formula; space group; case; method; calculated band gap [eV]; observed
Cs₂AgBiI₂Br₄; I4/mmm; -; HSE06@PBE; 1.73; Cs2AgBiI2Br4 (alloy, Fm-3m): band gap 2.2 eV (film, optical absorption)
Lu₂Zr₂O₇(110); C2/m; t_film = 16.3 Å; HSE06 hybrid DFT; 4.98; -
KGeNO; Pca2₁; -; HSE06 hybrid DFT; 4.46; -
Ba₂CaBiO₆(112̄0); R3̄; t_film = 12.3 Å; r2SCAN+D3(BJ); 0.00; -
CSi₇(100); C2/m; t_film = 11.2 Å; DFT (PBEsol); 0.00; -
CdHg4Se2S3; C2; -; r2SCAN+D3(BJ); 0.00; -
BaCrO₄; Cmcm; -; rVV10; 2.66; BaCrO4 (Pnma): band gap 2.63 eV (powder, UV-visible diffuse reflectance)
AgIn(100); P2₁/m; t_film = 13.0 Å; DFT (PBEsol); 0.00; -
TiCo3; I4/mmm; -; DFT (PBEsol); 0.00; -
Ba₂Mg₂BiSbH₂; P2₁/m; -; HSE06 hybrid DFT; 1.35; -
CaGa₂Al(001); Pnma; t_film = 5.6 Å; HISS; 0.00; -
TiAgAl2; I-4m2; -; PBEsol+DMFT; 0.00; -
K₂IrBr₆; Fm3̄m; -; HSE06 hybrid DFT; 0.00; -
In₄Sn₃O₁₂; P1; -; DSH; 3.48; In4Sn3O12 (alloy, R-3): optical gap 3.8 eV (film, UV absorption edge)
Ag2In; -; (001) film, about 12 Å thick ({0001} on the underlying hexagonal axes), with Sn for the outermost In; BEEF-vdW; 0.00; -
BaZn2Al; R3m; (11-20) surface, 4.3 Å film; HSE06 hybrid DFT; 0.00; -
CsHgBrI₂; P2₁/m; -; DFT (PBEsol); 1.96; -
FrSnAs; P63mc; -; DFT (PBEsol); 0.42; -
ordered Ba₀.₅Ca₁.₅Ge(110); Pmc2₁; t_film = 13.0 Å; HSE12+SOC; 0.73; -
MgCuP; F4̄3m; -; r2SCAN meta-GGA; 1.16; -
NbC₂; P6₃/mmc; -; HISS; 0.00; -
Hf3Ti2NbCoSb2; Amm2; -; r2SCAN meta-GGA; 0.00; -
NpI₃; Cmcm; atomically thin sheet, 1L nanosheet; HSE06+D3(BJ); 2.78; -
Zn3Al2Te6; R3; -; HSE06 hybrid DFT; 2.42; -
Ir₂Rh₃NiPt; P1̄; -; vdW-DF3-opt2; 0.00; -
NbPt₂Pd₆; C2/m; -; HSE12s; 0.00; -
YAu6Al; C2/m; -; HSE06 hybrid DFT; 0.00; -
Au5Cu; P-62m; (10-10) surface, 8.5 Å film; optB88-vdW; 0.00; -
Co₄Ni₃Pt₂Cu; Cm; -; r2SCAN meta-GGA; 0.00; -
La₂Ni₄P₃(100); I4̄m2; t_film = 7.9 Å; r2SCAN meta-GGA; 0.00; -
Ti₂WAl(110); Fm3̄m; t_film = 8.9 Å; HSE06 hybrid DFT; 0.00; -
ST12 Si; -; -; HSE06 hybrid DFT; 1.70; Si (phase not stated): band gap 1.12 eV (indirect, intrinsic)